formula	space group	functional	volume [Å³/atom]	measured
GaInO3	R3c	CHGNet 0.3.0+D3(BJ) (machine-learned potential)	11	GaInO3 (P63/mmc): volume = 11.42 Å³/atom (diffraction)